Crystal	Space group	Case	experiment	Theory	Remark	Calculated band gap [eV]
vacancy-ordered double perovskite cesium hexachlorotitanate	-	-	Cs2TiCl6 (Fm-3m): optical gap = 2.54 eV (film, optical absorption onset)	HSE06	-	3.63
alpha-germanium monoselenide	#62	-	band gap = 1.16 eV (orthorhombic)	r2SCAN+rVV10	-	1.02
V2NbC	#63	-	-	HSE12s	-	0.00
ordered Ga2Te1.5Se1.5	#1	under 2 GPa pressure	-	HISS	-	2.35
ordered VSi0.75Ge0.25	#146	-	-	LAK	-	0.00
Al3P2Sb	Cm	-	-	AK13	-	1.82
tellurium dioxide	#46	-	TeO2 (amorphous): optical gap = 3.37 eV	HSE06	-	3.71
GaMg2	#129	-	-	LAK	-	0.00
SnPbK2Sb2	#156	using the K2PbSnAs2 cell parameters	-	PBEsol	-	0.27
SiC	Pnnm	at 9 GPa	SiC (4H polytype, P63mc) at ambient pressure: band gap = 3.26 eV	LDA	doubtful: the gap is so narrow that the bands may be crossed or inverted	0.14
BaSr3Ti4O12	P4/mmm	-	Ba0.25Sr0.75TiO3 (alloy, Pm-3m): band gap = 3.4 eV (film, UV-vis spectrophotometry)	r2SCAN	-	2.22
Al2CuSe3I	#8	-	-	HSE06	-	2.36
Al2RuTi	#216	-	-	B1WC	-	1.18
GeBi2Te4	#166	-	band gap = 0.23 eV	optB86b-vdW	-	0.66
InMgCl3	#221	-	-	HSE06	-	4.39
zinc germanate	#65	using the Zn2SnO4 cell parameters	unstrained Zn2GeO4 (R-3): band gap = 4.9 eV (300 K)	HSE06	-	2.22